Computed values

| formula | symmetry | case | expt. | method | remark | result |
|---|---|---|---|---|---|---|
| MgCdZnO3 | P3m1 | - | - | DFT-PBEsol | - | cell length a 3.318 Å; cell parameter along the c axis 8.325 Å; theoretical density 5.232 g cm⁻³; average nearest-neighbor distance 1.998 Å; shortest nearest-neighbor distance 1.949 Å |
| RbKMg2F6 | P4/mmm | - | - | DFT-PBEsol | - | cell length a 4.028 Å; cell parameter along the c axis 8.055 Å |
| trigonal Fe1 Mn1 Ni1 | P3m1 | - | - | DFT-r2SCAN | - | cell length a 2.434 Å; cell parameter along the c axis 6.002 Å |
| GaSb3Se2Te4 | - | sheet | - | DFT-PBEsol | - | cell length a 4.096 Å; b 7.132 Å; average nearest-neighbor distance 2.834 Å; thickness between the outermost atoms 6.858 Å; mean bond length at the Ga site for 6-fold coordination 2.783 Å |
| rhombohedral C2 Si1 W1 | R3m | - | - | DFT-PBEsol | - | cell length a 3.090 Å; cell parameter along the c axis 16.74 Å |
| tetragonal Co1 Ni1 O5 Sr2 | P4/mmm | - | - | DFT-PBE | - | cell length a 5.527 Å; cell parameter along the c axis 3.668 Å; theoretical density 5.524 g cm⁻³; average nearest-neighbor distance 2.036 Å; mean bond length at the Sr site for 10-fold coordination 2.698 Å |
| orthorhombic ordered Ga0.75Al0.25P | Pmm2 | - | - | DFT-PBEsol | - | cell length a 3.851 Å; b 7.707 Å; cell parameter along the c axis 5.439 Å |
| trigonal S3 Ta1 Te1 W1 | P3m1 | chlorine-for-sulfur substitution (site 3 of 3), x_Cl = 8.33% | - | rev-vdW-DF2 | - | cell length a 3.333 Å; cell parameter along the c axis 12.69 Å; average bond length at the dopant site (3 nearest neighbors) 2.577 Å; volumetric strain based on volume per atom 0.271 % |
| cubic ordered Zr0.25Ti0.75N | Pm-3m | hafnium-for-zirconium substitution, sublattice concentration 1/4 | - | DFT-r2SCAN | - | cell length a 4.344 Å; average bond length at the dopant site (6 nearest neighbors) 2.151 Å; volumetric strain based on volume per atom -0.381 % |
| nickel monoaluminide | - | slab cut parallel to the (110) plane, thickness t ≈ 12 Å | - | DFT-PBEsol | - | cell length a 2.862 Å; b 4.048 Å; average nearest-neighbor distance 2.447 Å; thickness between the outermost atoms 10.29 Å |
| trigonal As1 Ga3 P2 | P3m1 | iron-for-gallium substitution (next to 4 P), sublattice concentration 1/12 | - | DFT-PBEsol | - | cell length a 3.873 Å; cell parameter along the c axis 9.487 Å; average bond length at the dopant site (4 nearest neighbors) 2.217 Å; volumetric strain based on volume per atom -1.762 % |
| tetragonal Fe1 Ru1 | P4/mmm | - | - | DFT-PBEsol | doubtful | cell length a 2.570 Å; cell parameter along the c axis 3.547 Å; theoretical density 11.13 g cm⁻³; average nearest-neighbor distance 2.539 Å; shortest nearest-neighbor distance 2.539 Å |
| wurtzite tin carbide | - | antimony-for-tin substitution, sublattice concentration 1/18 | - | DFT-PBEsol | - | cell length a 3.554 Å; cell parameter along the c axis 5.821 Å; average bond length at the dopant site (4 nearest neighbors) 2.158 Å; volumetric strain based on volume per atom 0.506 % |
| monoclinic Ga1 In1 O3 | Cm | - | - | DFT-PBEsol | - | cell length a 12.20 Å; b 3.177 Å; cell parameter along the c axis 6.423 Å |
| orthorhombic Nb1 Ti1 | Cmmm | - | - | DFT-PBE | - | cell length a 3.271 Å; b 4.634 Å; cell parameter along the c axis 4.642 Å |
| WMoS3Se | R3m | under -1.5% of biaxial strain in the (0001) plane (on the ordered crystal's own axes) | - | rev-vdW-DF2 | - | cell length a 3.157 Å; cell parameter along the c axis 37.81 Å |
| Bi1 Sb1 Te3 | - | tin-for-bismuth substitution in a sheet, sublattice concentration 1/4 | - | DFT-PBE | - | cell length a 4.358 Å; b 7.537 Å; thickness between the outermost atoms 7.524 Å; average bond length at the dopant site (6 nearest neighbors) 3.122 Å; ΔA_atom/A_atom -0.688 % |
| GeSiS2Se2 | P1 | - | - | DFT-PBE | - | cell length a 5.757 Å; b 5.998 Å; cell parameter along the c axis 6.188 Å |
| monoclinic Bi2 Cl8 Hg3 S2 | C2/m | lead-for-bismuth substitution, x_Pb = 16.7% | - | r2SCAN+D3(BJ) | - | cell length a 13.03 Å; b 7.425 Å; cell parameter along the c axis 9.294 Å; average bond length at the dopant site (7 nearest neighbors) 2.827 Å; volumetric strain based on volume per atom -0.049 % |
| cubic aluminum nitride | F-43m | iron-for-aluminum substitution, sublattice concentration 1/27 | - | DFT-r2SCAN | - | cell length a 4.373 Å; average bond length at the dopant site (4 nearest neighbors) 1.955 Å; volumetric strain based on volume per atom 0.423 % |
| hexagonal Ni7 Si4 | P-6m2 | aluminum-for-silicon substitution (3-fold site), x_Al = 25% | - | DFT-PBE | - | cell length a 3.894 Å; cell parameter along the c axis 9.890 Å; average bond length at the dopant site (3 nearest neighbors) 2.248 Å; volumetric strain based on volume per atom 2.083 % |
| trigonal ordered HgSe0.5Te0.5 | P3m1 | - | - | DFT (LDA) | - | cell length a 4.418 Å; cell parameter along the c axis 7.236 Å; theoretical density 8.251 g cm⁻³; average nearest-neighbor distance 2.670 Å; shortest nearest-neighbor distance 2.630 Å |
| rhombohedral ordered ScIn0.5Ga0.5O3 | R3 | - | - | DFT-PBEsol | - | cell length a 5.264 Å; cell parameter along the c axis 14.17 Å |
| trigonal As4 Ge3 | P31c | - | - | DFT-PBEsol | - | cell length a 10.31 Å; cell parameter along the c axis 7.380 Å |
| tetragonal trivanadium silicide | P4_2/mmc | tantalum-for-vanadium substitution (next to 4 Si and 10 V), 16.7% Ta doping, +1.5% biaxial strain in the (001) plane | - | DFT-PBEsol | - | cell length a 4.721 Å; cell parameter along the c axis 4.742 Å; average bond length at the dopant site (14 nearest neighbors) 2.760 Å; volumetric strain based on volume per atom 3.611 % |
| orthorhombic ordered In0.5Ga0.5N | Pmn2_1 | - | - | DFT-PBE | - | cell length a 3.387 Å; b 5.946 Å; cell parameter along the c axis 5.480 Å; theoretical density 6.398 g cm⁻³; average nearest-neighbor distance 2.014 Å; shortest nearest-neighbor distance 1.949 Å |
| monoclinic Al5 Co4 Ti3 | Pm | magnesium-for-titanium substitution (site 3 of 3), sublattice concentration 1/6 | - | DFT-PBEsol | - | cell length a 5.454 Å; b 3.597 Å; cell parameter along the c axis 8.586 Å; average bond length at the dopant site (12 nearest neighbors) 2.711 Å; volumetric strain based on volume per atom 0.713 % |
| trigonal Co7 Rh3 | P3m1 | iron-for-cobalt substitution (site 2 of 7), x_Fe = 4.76% | - | DFT-r2SCAN | - | cell length a 2.588 Å; cell parameter along the c axis 20.54 Å; average bond length at the dopant site (12 nearest neighbors) 2.538 Å; volumetric strain based on volume per atom 0.230 % |
| monoclinic indium germanate | - | - | a = 6.647, b = 8.773, c = 4.918 Å (300 K, X-ray diffraction, on the paper's own axes) | DFT-r2SCAN | - | cell length a 6.702 Å; b 8.839 Å; cell parameter along the c axis 4.956 Å |
| rhombohedral Co1 Ni1 Si4 | R-3m | germanium-for-silicon substitution (10-fold site), sublattice concentration 1/16 | - | DFT-r2SCAN | - | cell length a 3.781 Å; cell parameter along the c axis 18.55 Å; average bond length at the dopant site (10 nearest neighbors) 2.544 Å; volumetric strain based on volume per atom 0.968 % |
| rhombohedral Cd1 Pb1 S1 Te1 | R3m | - | - | DFT-PBE | - | cell length a 4.271 Å; cell parameter along the c axis 21.02 Å; theoretical density 7.190 g cm⁻³; average nearest-neighbor distance 2.933 Å; shortest nearest-neighbor distance 2.803 Å |
| Heusler TiRu2Al | - | lithium-for-ruthenium substitution, sublattice concentration 1/16 | - | DFT-PBEsol | - | cell length a 6.027 Å; average bond length at the dopant site (8 nearest neighbors) 2.646 Å; volumetric strain based on volume per atom 0.162 % |